Calculated properties

rock-salt ZrC (Fm-3m), +1.6% biaxial strain in the (110) plane
functional: PW91
DOS near EF (about ±0.2 eV): 0.155 states/eV per atom
average Fermi velocity: 5.442 10⁵ m/s

cubic Se3W (No. 221)
functional: DFT-PBE
bulk modulus B: 76 GPa

ZrTiO4 (I-4m2), +3% biaxial strain in the (001) plane
functional: WC
computed minimum direct band gap: 2.417 eV
lab value: unstrained ZrTiO4 (alloy, Pbcn): band gap = 3.65 eV (diffuse reflectance at room temperature)

trigonal BeSe2Zn (No. 156), under +4.5% shear between [0001] and [11-20]
functional: PW91
E_strained − E_unstrained: 3.959 meV atom⁻¹
shearing stress (τ): 1.376 GPa

orthorhombic CoInNiZr2 (No. 65), -0.75% isotropic strain within the (001) plane
functional: DFT-PBEsol
volume per atom: 16.5 A^3/atom

trigonal CoIrRu2 (No. 156), -1% isotropic strain within the (0001) plane
functional: DFT-r2SCAN
total magnetic moment per atom: 0.50 Bohr magnetons per atom

GaAlNP (R3m)
functional: DFT-PBEsol
heat of formation: -0.53 eV atom⁻¹

monoclinic C6CrTa3V2 (No. 12)
functional: DFT-PBEsol
heat of formation: -0.46 eV atom⁻¹

α-O3W (No. 129)
functional: DFT-r2SCAN
volume per atom: 13.9 A^3/atom
lab value: volume = 13.83 Å³/atom (diffraction)

rhombohedral AlCSiV (No. 160)
functional: PET-OMat-S (machine-learned potential)
Voigt–Reuss–Hill shear modulus: 85.20 GPa
Young's modulus E in the Hill approximation: 215.3 GPa
elastic tensor component C11: 245.6 GPa
elastic tensor component C12: 92.60 GPa
elastic tensor component C13: 94.41 GPa
elastic tensor component C33: 320.9 GPa

orthorhombic HfN5Nb4 (No. 71), P = 4 GPa
functional: DFT-PBE
DOS near EF (about ±0.2 eV): 0.355 states/eV per atom

orthorhombic Si2Ta3Zr (No. 26), +3% isotropic strain within the (001) plane
functional: DFT-PBE
unit cell dimension a: 5.303 Å
lattice parameter b: 6.471 Å
unit-cell parameter c: 6.139 Å
theoretical density: 10.88 g/cm3
nearest-neighbor distance averaged over all atoms: 2.657 Å
shortest bond length from Zr to its first coordination sphere: 2.747 Å

trigonal AlInN2 (No. 156)
functional: DFT-PBE
Voigt–Reuss–Hill shear modulus: 71.96 GPa
Young's modulus E in the Hill approximation: 186.2 GPa
elastic tensor component C11: 248.4 GPa
elastic tensor component C12: 98.72 GPa
elastic tensor component C13: 90.85 GPa

rhombohedral S3Se2Zn5 (No. 160), P = 3 GPa
functional: DFT-PBEsol
unit cell dimension a: 3.812 Å
unit-cell parameter c: 46.88 Å
theoretical density: 4.905 g/cm3
nearest-neighbor distance averaged over all atoms: 2.311 Å
shortest bond length from S to its first coordination sphere: 2.283 Å
maximum distance from S to its first-shell neighbors: 2.315 Å

PtNi3Ti2Si2 (Pm), +1.2% uniaxial strain along [001]
functional: DFT-PBEsol
DOS near EF (about ±0.2 eV): 0.454 states/eV per atom
E_strained − E_unstrained: 0.627 meV atom⁻¹
uniaxial stress (tension positive): 1.329 GPa

tetragonal Co2Fe2Pt (No. 107)
functional: rSCAN
remark: doubtful: it includes the strain energy of another functional's geometry
heat of formation: -0.14 eV atom⁻¹